Computed values

| crystal | space group | system | method | remark | result | measured |
|---|---|---|---|---|---|---|
| Nb2AsP | Imm2 | - | PBE | - | cell parameter a 3.385 Å; unit-cell edge length b 3.430 Å; cell parameter along the c axis 11.59 Å; ρ 7.197 g cm⁻³; mean nearest-neighbour distance 2.565 Å; smallest interatomic separation 2.537 Å | - |
| half-Heusler HfPtGe | F-43m | - | PBEsol | - | cell parameter a 6.106 Å; ρ 13.02 g cm⁻³; mean nearest-neighbour distance 2.644 Å; smallest interatomic separation 2.644 Å | - |
| CdTaVO6 | Cm | (010) surface, 3.7 Å film | PBEsol | - | ionization potential 7.5 eV | - |
| TiMoN | Imma, no. 74 | - | PBEsol | - | enthalpy of formation -1.0 eV per atom | - |
| IrNi<sub>2</sub>Au | Pmmm, no. 47 | (110) face, d<sub>slab</sub> = 4.3 Å | MACE-MPA-0 (machine-learned potential) | - | γ<sub>surf</sub> 1.5 J m⁻² | - |
| TiWSi<sub>4</sub> | Amm2, no. 38 | (010) face, d<sub>slab</sub> = 5.0 Å | r2SCAN | doubtful: it includes the strain energy of another functional's geometry | γ<sub>surf</sub> 1.9 J m⁻² | - |
| Cu<sub>3</sub>Sn | P6<sub>3</sub>/mmc, no. 194 | (0001) face, d<sub>slab</sub> = 6.5 Å | PBE | - | mean nearest-neighbour distance 2.656 Å; height difference between the highest and lowest nuclei in the film 4.880 Å; smallest interatomic separation 2.608 Å | - |
| zinc blende SnGe | - | (110) face, 6.5 Å layer with hydrogen surface passivation | PBEsol | - | ionization potential 4.6 eV | - |
| Ca<sub>6</sub>AuMg | C2/m, no. 12 | (100) face, d<sub>slab</sub> = 11.8 Å | PBE | - | N(E) within ~0.2 eV of E<sub>F</sub> 1.022 states/eV per atom | - |
| geikielite (magnesium titanium trioxide) | - | (0001) face, d<sub>slab</sub> = 4.6 Å | LDA | doubtful: it includes the strain energy of another functional's geometry | γ<sub>surf</sub> 1.4 J m⁻² | - |
| 1T-hafnium(IV) selenide | P-3m1, no. 164 | sheet, 4L | LDA | - | ionization potential 5.5 eV | - |
| L12 ScIn<sub>3</sub> | - | - | LDA | doubtful | N(E) within ~0.2 eV of E<sub>F</sub> 0.518 states/eV per atom; mean Fermi velocity ⟨v<sub>F</sub>⟩ 5.694 10⁵ m/s | - |
| tetragonal chromium monoboride | I4<sub>1</sub>/amd, no. 141 | - | SevenNet-0 (machine-learned potential) | - | volume per atom 8 Å³/atom | CrB (Cmcm): volume 8.50 Å³/atom (diffraction) |
| WMoTe4 | Cm | - | PBE+D3(BJ) | doubtful | CBM effective mass 0.45 m_0 | - |
| HfTiV<sub>2</sub>O<sub>8</sub> | P1, no. 1 | - | r2SCAN | - | mean bond length at the Ti site for 7-fold coordination 2.130 Å | - |
| Nb2O5 | Pbam | W substituting for Nb, 1 in 8 | r2SCAN | doubtful | energy of substitution 2.7 eV | - |
| Co<sub>5</sub>Pd | Cm, no. 8 | neutral cobalt vacancy (site 4 of 5), in the palladium-rich limit, using a cell of 36 atoms | PBEsol | - | defect formation energy 2.2 eV | - |
| InGaN<sub>2</sub> | R-3m, no. 166 | (010) face, d<sub>slab</sub> = 4.8 Å | PBE | - | theoretical E<sub>g</sub> 0.0 eV | In0.5Ga0.5N (alloy, wurtzite, P63mc): band gap 1.75 eV (film, 295 K, optical absorption) |
| In<sub>3</sub>GaSe<sub>3</sub>S | Pm, no. 6 | - | PET-OMat-S+D3(BJ) (machine-learned potential) | - | volume per atom 27 Å³/atom | - |
| CdHgZnS<sub>3</sub> | P3m1, no. 156 | neutral mercury on the zinc site, 24-atom supercell, +2% in-plane biaxial strain, (0001)-oriented in the ordered crystal's frame | HSE06@PBE | - | theoretical largest gap near E<sub>F</sub> 1.250 eV; theoretical gap between the highest occupied and lowest unoccupied levels 1.250 eV | - |
| GaAlS<sub>3</sub> | C2/m, no. 12 | (100) face, d<sub>slab</sub> = 15.1 Å | RPBE | - | ionization potential 6.1 eV | - |
| NiFe | - | (101) film, thickness ≈ 8 Å, Ru substituted for the outermost Fe | WC | - | total magnetic moment per atom 1.1 μB/atom | - |
| thortveitite-type In2Ge2O7 | C2/m | (110) surface, 10.5 Å film | HSE06@PBE | - | electron affinity χ 5.4 eV | - |
| Al<sub>3</sub>As<sub>2</sub>Sb | P3m1, no. 156 | (11-20) face, d<sub>slab</sub> = 6.2 Å | PBEsol | - | γ<sub>surf</sub> 0.7 J m⁻² | - |